Formula, Symmetry, Functional, Largest atomic moment [μB], Magnetisation [T], Lead of parallel spins over the best other order [meV per magnetic atom], expt.
dimanganese trioxide, C2/c, r²SCAN+rVV10, 3.27, 0.46, -51, "Mn2O3 (Pbca): ordered moment = 3.5 μB (for Mn, 2 K, neutron powder diffraction)"